Calculated properties

When S1 Se1 Sn1 (space group P-4m2) is calculated with rev-vdW-DF2, the D_calc is 4.623 g/cc, the ⟨d_NN⟩ is 2.514 Å, the a-axis length is 3.880 Å, the lattice constant c is 10.96 Å and the mean Sn-site bond distance (CN = 4) is 2.514 Å.
When CaCu5-type YCo5 (+1.5% strain along [11-20], no Poisson relaxation) is calculated with PBEsol, the ⟨d_NN⟩ is 2.466 Å, the shortest Co–neighbor distance in the first coordination shell is 2.389 Å and the maximum distance from Co to its first-shell neighbors is 2.455 Å.
We ran PET-OMat-S (machine-learned potential) on Ag1 Co1 Ti6 (space group I4/mmm) and found that its formation energy per atom is -0.03 eV per atom.
We ran WC on rutile stannic oxide (space group P42/mnm) (remark: doubtful: the gap is so narrow that the bands may be inverted) and found that its electron effective mass is 0.13 m0. Measurements on it find an electron mass of 0.3 m_e (density-of-states).
When Mg1 Mn2 S1 Se2 (space group Imm2) is calculated with HSE06 (remark: not the ground state), the Voigt–Reuss–Hill shear modulus is 16.84 GPa, the Young's modulus (Voigt–Reuss–Hill average) is 45.78 GPa, the highest spin moment of any atom is 4.598 Bohr magnetons, the Voigt-Reuss-Hill Poisson ratio ν_VRH is 0.360, the longitudinal wave velocity of the polycrystalline aggregate is 4.633 km/s and the speed of sound (shear waves, polycrystal) is 2.169 km/s.
When C11H15CuCl2N2O2 (space group P1) is calculated with LDA (remark: doubtful: it includes the strain energy of another functional's geometry), the formation energy per atom is -0.31 eV per atom.
When Cs2CaCu2S4 (space group C2/m) is calculated with r2SCAN, the D_calc is 4.025 g/cc, the ⟨d_NN⟩ is 2.604 Å, the a-axis length is 15.32 Å, the b is 4.004 Å, the lattice constant c is 7.972 Å and the ∠(a, c) of the conventional cell is 108.7 degrees.
When Al6 Cu1 (space group I4/mmm) ((001) biaxial strain, ε = -2.25%) is calculated with r2SCAN, the electronic density of states near the Fermi level (within about 0.2 eV) is 0.338 states/eV per atom, the strain energy per atom is 7.070 meV per atom and the mean biaxial stress (tension positive) is -3.667 GPa.
We ran PET-OMat-S (machine-learned potential) on antimony(III) telluride (space group I41md) and found that its formation energy per atom is 0.06 eV per atom. In experiments on Sb2Te3 (R-3m), the formation enthalpy is -58.9 kJ/mol (at 298 K, by electromotive force measurements).
When double perovskite NaLa2TaO6 (shear strain of +3% between the [010] and [001] directions) is calculated with r2SCAN (remark: doubtful), the m_h* (harmonic average over directions) is 3.135 m0.
When Bi1 Pb1 Rb1 (space group P63mc) is calculated with N12, the theoretical bandgap energy is 0.17 eV.
We ran HSE06+D3 on V2Se5 (space group Pmmn) and found that its theoretical bandgap energy is 1.00 eV.
We ran LDA on germanium (space group C2/m) (remark: without LO-TO splitting) and found that its highest Γ-point phonon frequency is 308 1/cm. Experimentally, Ge (diamond type, Fd-3m) has a highest zone-centre phonon of 301 cm⁻¹ (Raman scattering).
When Mg3 Mn3 Se2 Te4 (space group P3m1) is calculated with PBEsol+U+SOC, the highest spin moment of any atom is 4.560 Bohr magnetons and the largest orbital moment magnitude on any atom is 0.011 Bohr magnetons.
We ran LAK on Hf4Ga2GeC (space group P-3m1) and found that its electronic density of states near the Fermi level (within about 0.2 eV) is 0.552 states/eV per atom.
When TiRhPtCu (space group Pmmm) is calculated with r2SCAN, the cell volume per atom is 13.8 Å3/atom.